Computed values

Calculations on MgCd₂WO₆ (R3, no. 146) (+4.5% shear strain between [0001] and [11-20]) with DD-r²SCANH+SOC yield a computed band gap of 4.58 eV.
With DFT (PBEsol), we obtain for BaCd₂S₃ (Immm, no. 71) a computed band gap of 0.81 eV.
With HSEsol, we obtain for NaAlZrO₄ (I4̄, no. 82) a computed band gap of 5.76 eV.
Calculations on ZrSiC₂ (P6₃mc, no. 186) (-0.75% biaxial strain in the (0001) plane) with DFT-LDA yield a computed band gap of 0.76 eV.
Calculations on Ba₂LaTaO₆ (R3̄, no. 148) with ωB97X yield a computed band gap of 10.27 eV.
When MgSiN2 (Pna21) at ambient pressure is measured, the band gap is 5.6 eV (X-ray emission and absorption). Calculations on chalcopyrite MgSiN₂ (at 5 GPa) with DFT (PBEsol) yield a computed band gap of 3.39 eV.
Experiment gives NaNO2 (Imm2) an optical gap of 3.14 eV (single crystal, 298 K, approximate, optical absorption edge). With Hartree-Fock, we obtain for NaNO₂ (Imm2, no. 44) a computed band gap of 14.12 eV.
With MGGAC, we obtain for CsSbCl₆ (R3̄, no. 148) a computed band gap of 2.94 eV.
Calculations on 2H-CuAlO₂ (P6₃/mmc, no. 194) (+1.6% biaxial strain in the (10-10) plane) with WC yield a computed band gap of 1.73 eV.
With HSE06 hybrid DFT, we obtain for Pb₃Zn₂SeTe₄ (R3m, no. 160) (on the lattice of Hg3Zn2SeTe4) a computed band gap of 0.63 eV.
Experiment gives unstrained Au2Al (phase not stated) a band gap of 0 eV (metallic, no gap). Calculations on MoSi2-type Au₂Al (+0.8% uniaxial strain along [110]) with HSE06 hybrid DFT yield a computed band gap of 0.00 eV.
Calculations on ScAuCo₄ (F4̄3m, no. 216) with HSE06 hybrid DFT yield a computed band gap of 0.00 eV.
With B3PW91, we obtain for CS₂ (R3̄c, no. 167) a computed band gap of 4.24 eV.
With optB88-vdW, we obtain for TaCo₃ (Fmmm, no. 69) a computed band gap of 0.00 eV.
Calculations on AsSe₄SF (P1, no. 1) with RS-DDH yield a computed band gap of 1.67 eV.
Measurements on YTaO4 (P2/c) find an optical gap of 5.1 eV (at an unstated temperature, from absorption and luminescence, on a powder). Calculations on M'-YTaO₄ (P2/c, no. 13) with r²SCAN+SOC yield a computed band gap of 4.57 eV.
Calculations on ordered Sr₀.₇₅Ca₀.₂₅O (Pm3̄m, no. 221) with sX-LDA yield a computed band gap of 4.57 eV.
With HISS, we obtain for Ge4SSeTe2 (R3m) (at 4.5 GPa) a computed band gap of 0.42 eV.
Calculations on Rb₂TlInBr₄ (P2/m, no. 10) (on the lattice of K2TlInBr4) with DFT-LDA yield a computed band gap of 2.43 eV.
Calculations on ZrCu₅ (F4̄3m, no. 216) with HSE06 hybrid DFT yield a computed band gap of 0.00 eV.
In the lab, unstrained Sr2SnO4 (Cmce) shows an optical gap of 4.6 eV (roughly, at an unstated temperature, by optical absorption). With DFT (PBEsol), we obtain for Sr₂SnO₄ (Cmce, no. 64) (-3% biaxial strain in the (100) plane) a computed band gap of 3.27 eV.
Calculations on AgZnAsO₄ (I4̄, no. 82) (+1.5% biaxial strain in the (001) plane, other dimensions held) with HLE16 yield a computed band gap of 3.25 eV.
Calculations on Be6S5O (P31m) (-0.8% biaxial strain in the (0001) plane) with DD-r²SCANH yield a computed band gap of 5.09 eV.
With HSE06 hybrid DFT, we obtain for Ba₂InPO₆ (Fm3̄m, no. 225) (+0.75% biaxial strain in the (001) plane) a computed band gap of 2.19 eV.
With DFT (PBEsol), we obtain for Pb2CdSnSe4 (P2/m) a computed band gap of 0.00 eV.
With PBEsol+D3, we obtain for AlSn₃Cu₂ (Fmm2, no. 42) (-3.6% uniaxial strain along [010]) a computed band gap of 0.00 eV.
Calculations on KScTi₂O₆ (Imm2, no. 44) with DFT (PBEsol) yield a computed band gap of 2.32 eV.
With DD-r²SCANH, we obtain for TlHHfF6 (P1) a computed band gap of 9.28 eV.
In experiments on TiO2 (Pbcn), the band gap is 3.18 eV (powder, nanostructure, valence-loss EELS and UV-VIS diffuse reflectance). Calculations on TiO₂-II (+2.4% uniaxial strain along [010]) with HSE06 hybrid DFT yield a computed band gap of 4.15 eV.
Calculations on Sc₂InAlN₄ (R3̄m, no. 166) (+2% uniaxial strain along [0001]) with r2SCAN meta-GGA yield a computed band gap of 1.77 eV.
With HSE06 hybrid DFT, we obtain for YZrCu₂Ge₂ (P6̄m2, no. 187) a computed band gap of 0.00 eV.
With r2SCAN meta-GGA, we obtain for Mg2Zn3Se5 (R3m) (on the lattice of Mg2Zn3S5) a computed band gap of 2.77 eV.